DFT results

According to r2SCAN, In4Al2As3Sb3 (Cm) has a formation energy of -0.30 eV/atom.

At the r2SCAN+D3(BJ) level, ZnSiN2 (P-6m2) shows a volume of 11.4 Å³/atom.

At the rigid-ion Morse (force field) level, normal spinel MgAl2O4 (-1.5% biaxial strain parallel to (001)) shows a volume of 9.3 Å³/atom. In the lab, unstrained MgAl2O4 (Fd-3m) shows a volume of 9.87 Å³/atom (diffraction).

At the PBE level, a sheet of WMoSe3Te (-0.75% uniaxial strain in its plane, at right angles to a shortest lattice vector) shows a lattice constant a of 3.378 Å, a lattice constant b of 5.794 Å, a mean distance to the nearest neighbour of 2.570 Å, a height between the outermost atoms of 3.565 Å, a shortest distance from Te to its first shell of neighbours of 2.716 Å and a longest distance from Te to its first shell of neighbours of 2.722 Å.

At the GW (G0W0 from PBE) level, CsGeI3 (R3m) (+1% biaxial strain in the (11-20) plane) shows a computed band gap of 1.20 eV. When unstrained CsGeI3 (R3m) is measured, the band gap is 1.51 eV (20 K, band-edge photoluminescence peak).

According to PBEsol, zinc-blende CdTe (F-43m) has a bulk modulus of 41 GPa. As measured, it has a bulk modulus of 42.4 GPa (cubic, 298 K).

At the PET-MAD-S 1.6 (machine-learned potential) level, TaNb2C3 (P-6m2) (+2.4% biaxial strain parallel to (0001)) shows an energy relative to the unstrained cell of 25.72 meV/atom and a mean in-plane stress, positive in tension of 12.10 GPa.

At the PBE level, TaCoB (Pmmn) shows a magnetic moment of 0.00 μB/atom.

At the LAK level, Sr2ZrTiO6 (Fm-3m) (on the lattice of Ba2ZrTiO6) shows a computed band gap of 2.81 eV.

At the PET-MAD-S 1.6 (machine-learned potential) level, HfNbZr2S8 (C222) shows a formation energy of -1.54 eV/atom.

At the PET-OMAD-S (machine-learned potential) level, a 2D slab of TiSeTe shows a mean in-plane Young's modulus of the sheet of 44.27 N/m.

At the PET-OMat-S (machine-learned potential) level, AlB3N3P (Cm) shows a volume of 8.7 Å³/atom.

According to HSEsol, Sr2TiSnO6 (Amm2) has a computed band gap of 3.90 eV.

At the PBEsol level, SnSiO4 (F-43m) shows a shear modulus (Hill average) of 22.69 GPa, a Young's modulus (Hill average) of 63.67 GPa, an elastic constant C11 of 124.3 GPa, an elastic constant C12 of 101.9 GPa and an elastic constant C44 of 36.28 GPa.

At the PET-MAD-S 1.6 (machine-learned potential) level, orthorhombic perovskite BaTiO3 (+1.2% biaxial strain parallel to (001)) shows a volume of 13.3 Å³/atom. Experiment gives unstrained BaTiO3 (Amm2) a volume of 12.87 Å³/atom (diffraction).

According to PBEsol, cubic SrTiO3 (Pm-3m) (-4.5% biaxial strain parallel to (111)) has an electron effective mass of 0.49 m_e. Measurements on SrTiO3 (Pm-3m) find an electron mass of 1.5 mₑ (a cyclotron mass, at a low temperature, by quantum oscillations, on electron-doped single crystals).

According to PBE+D3(BJ), NbMoSe2S2 (P3m1) (ordering with P3m1 symmetry, 20% of pairs unlike) has a density of states within about 0.4 eV of the Fermi level of 0.403 states/eV per atom and an energy relative to the P3m1 order with 40% unlike pairs of -7.594 meV/atom.

At the r2SCAN level, BaCaHf2O6 (Fm-3m) shows a computed smallest direct gap of 4.241 eV.

At the HSE06@PBE level, ilmenite-type CaSnO3 (under an applied pressure of 3 GPa) shows a computed smallest direct gap of 5.216 eV.

According to PBE+D3(BJ), InGaS2 (P-6m2) (under an applied pressure of 2 GPa) has a lattice constant a of 3.684 Å, a lattice constant c of 15.39 Å, a density of 4.563 g/cm³, a mean distance to the nearest neighbour of 2.424 Å, a shortest distance from S to its first shell of neighbours of 2.362 Å and a longest distance from S to its first shell of neighbours of 2.485 Å.

At the PBEsol level, InGaSb2 (P3m1) shows a formation energy of -0.06 eV/atom.

At the PBE level, PbSi3 (P-3m1) (on the lattice of SnSi3) shows a density of states within about 0.2 eV of the Fermi level of 0.145 states/eV per atom.

At the r2SCAN level, YGa2N3 (P-3m1) shows a volume of 11.1 Å³/atom.

According to EAM (force field), AgMg (R-3m) (remark: doubtful: it relaxed to a cell whose proportions differ from the given one's by over 8%) has a shear modulus (Hill average) of 19.47 GPa, a Young's modulus (Hill average) of 53.06 GPa, an elastic constant C11 of 104.5 GPa, an elastic constant C12 of 53.15 GPa, an elastic constant C13 of 39.50 GPa and an elastic constant C33 of 106.6 GPa.